Computed values

| Compound | Symmetry | System | Functional | Remark | Result | experimental value |
|---|---|---|---|---|---|---|
| Li2MgPb | Fm-3m | - | DFT-PBEsol | - | a 6.739 Å; mass per unit volume 5.327 g/cm^3; mean nearest-neighbour (NN) spacing 2.918 Å | a = 6.781 Å (Cu2MnAl type) |
| lead tin titanium oxide Pb2SnTiO6 | No. 99 | - | r2SCAN+rVV10 | - | lowest zone-center optical phonon frequency (negative if imaginary) 37.79 cm^-1 | - |
| WO3 | P4/nmm | - | DFT-PBE | doubtful | mh* (harmonic average over directions) 1.699 m_0 | - |
| Mg3SSe2 | No. 156 | - | PET-MAD-S 1.6+D3(BJ) (machine-learned potential) | without LO-TO splitting | maximum zone-center phonon frequency (no LO-TO splitting) 374 cm^-1 | - |
| Ru7Rh3 intermetallic | No. 187 | shear strain of +4.5% between the [1-100] and [0001] directions | TPSS | - | computed electronic band gap 0.00 eV | - |
| Sc2YAlO6 | R3 | - | DFT-HSE06 | - | computed electronic band gap 6.50 eV | - |
| titanium tantalum nitride TiTaN | No. 65 | shear strain of +5.4% between the [100] and [001] directions | TPSS | - | D(E) averaged from about 0.2 eV below to about 0.2 eV above EF 0.548 states/eV per atom | - |
| lead hafnium titanium oxide Pb2HfTiO6 | No. 99 | biaxially strained by +1% in the (001) plane | DFT-PBEsol | doubtful | electron band mass 0.46 m_0 | - |
| rock-salt YAs | - | - | DFT (LDA) | - | cell volume per atom 23.0 Å3/atom | volume 24.21 Å³/atom (diffraction) |
| gallium scandium nitride GaSc2N3 | No. 156 | - | DFT-PBE | - | formation energy per atom -1.21 eV per atom | - |
| ZrVS4 | P-6m2 | +1% biaxial strain in the (0001) plane, other dimensions held | HSE03 | - | net spin moment 0.18 Bohr magnetons per atom | - |
| cubic BaTiO3 | - | - | DFT-r2SCAN | - | cell volume per atom 12.8 Å3/atom | volume 12.86 Å³/atom (diffraction) |
| gamma-Ni2SiO4 | - | non-spin-polarized | WC | - | computed electronic band gap 0.00 eV | - |
| AlB3N4 | No. 44 | pressure: 4.5 GPa | GFN1-xTB (tight binding) | - | lowest zone-center optical phonon frequency (negative if imaginary) -323.8 cm^-1 | - |
| rutile WO2 | - | biaxially strained by +1.2% in the (001) plane | PET-OMAD-S (machine-learned potential) | - | E_strain 5.582 meV atom⁻¹; average in-plane stress (tensile positive) 6.969 GPa | - |
| TmNiIn3Al intermetallic | No. 107 | - | DFT-PBE | - | cell volume per atom 21.2 Å3/atom | - |
| beta-InSe | P63/mmc | - | rev-vdW-DF2 | - | formation energy per atom -0.50 eV per atom | InSe (phase not stated): formation enthalpy -118 kJ/mol, or -0.6115 eV/atom (298.15 K) |
| platinum molybdenum sulfide PtMoS4 | No. 164 | - | GFN1-xTB (tight binding) | doubtful: it relaxed to a cell whose proportions differ from the given one's by over 8% | cell volume per atom 17.4 Å3/atom | - |
| PbMgS2 | R3m | at 6 GPa | rev-vdW-DF2 | doubtful | mh* (harmonic average over directions) 0.688 m_0 | - |
| Ag2FBr | Amm2 | - | DFT-PBEsol | doubtful | D(E) averaged from about 0.2 eV below to about 0.2 eV above EF 0.096 states/eV per atom | - |
| Ga3AlP3As | No. 8 | +3% axial strain along [010] at fixed cross-section | GW (G0W0@PBE) | - | computed direct band gap 2.066 eV | - |
| Ge3Si | No. 12 | - | GFN1-xTB (tight binding) | without LO-TO splitting | maximum zone-center phonon frequency (no LO-TO splitting) 423 cm^-1 | - |
| In2GaSe2S | Cm | +0.8% biaxial strain in the (100) plane | PBE+D3(BJ) | - | longest In–X distance (X = first-shell neighbor) 2.768 Å; perpendicular strain ε⊥ along the (100) normal -0.512 % | - |
| hexagonal TaB2 | - | pressure: 4 GPa | DFT-PBE | - | (V − V0)/V0 -1.287 % | - |